Crystal & Symmetry & Case & Functional & Remark & Volume [Å³ per atom] & experiment \\
\hline
Ga4P2AsSb & Cm & - & PBE+D3 & - & 24 & - \\
YSc2In2N5 & R-3m & - & MACE-MPA-0+D3(BJ) (machine-learned potential) & - & 12 & - \\
MoSeS & C2/m & - & GFN1-xTB (tight binding) & doubtful: it relaxed to a cell whose proportions differ from the given one's by over 8% & 19 & - \\
In3P2Sb & P3m1, #156 & - & SevenNet-0 (machine-learned potential) & - & 30 & - \\
CaRh2O4 & Fd-3m, #227 & - & PBE & - & 13 & CaRh2O4 (Pnma): volume 10.48 Å³/atom (diffraction) \\
Bi2ScAlO6 & P4/mmm, #123 & at 2 GPa & PET-OMat-S (machine-learned potential) & - & 12 & - \\
WSiO4 & F-43m, #216 & at 1.5 GPa & MACE-MPA-0 (machine-learned potential) & - & 23 & - \\
Bi2VAsO8 & I-4, #82 & - & PBE & - & 13 & - \\
ZnBi & Pbca, #61 & - & PET-MAD-S 1.6 (machine-learned potential) & - & 27 & ZnBi (P63mc): volume 33.44 Å³/atom (diffraction) \\
S & P3221 & - & rev-vdW-DF2 & - & 23 & S (Fddd): volume 25.78 Å³/atom (diffraction) \\
Cd3B2Pb3C2 & P-6m2, #187 & at 4 GPa & PET-OMAD-S (machine-learned potential) & - & 18 & - \\
Mo4AlSe8 & F-43m, #216 & - & PBEsol & - & 20 & - \\
Ti6VSiC4 & P-6m2, #187 & +3% biaxial strain in the (10-10) plane & SevenNet-l3i5 (machine-learned potential) & - & 13 & - \\
YSc2AlN4 & I4/mmm, #139 & - & PET-MAD-S 1.6 (machine-learned potential) & - & 12 & - \\
CdZnO2 & P63mc & - & MACE-MPA-0+D3(BJ) (machine-learned potential) & - & 14 & - \\
Ti2GeSi3 & P2/c, #13 & - & r²SCAN & - & 14 & - \\
Ga4Te2SeS & P3m1, #156 & - & r2SCAN+D3(BJ) & - & 27 & - \\
SnSiGe2 & I-42d, #122 & -3% biaxial strain in the (001) plane & SCAN & - & 24 & - \\
AuBr & P42/ncm & -4.5% uniaxial strain along [100] & r2SCAN+D4 & - & 28 & unstrained AuBr (P42/ncm): volume 28.02 Å³/atom (diffraction) \\
ZrTiC2 & Pmmn, #59 & - & vdW-DF-C09 & - & 11 & - \\
NaBiHf2O6 & Fm-3m, #225 & - & LDA & - & 13 & - \\
orthorhombic cadmium metastannate & - & - & MACE-MPA-0 (machine-learned potential) & - & 13 & - \\
AgCoAl3 & R3m, #160 & - & PBE & - & 15 & - \\
Cu2SSe & P-6m2 & - & PBEsol & - & 18 & - \\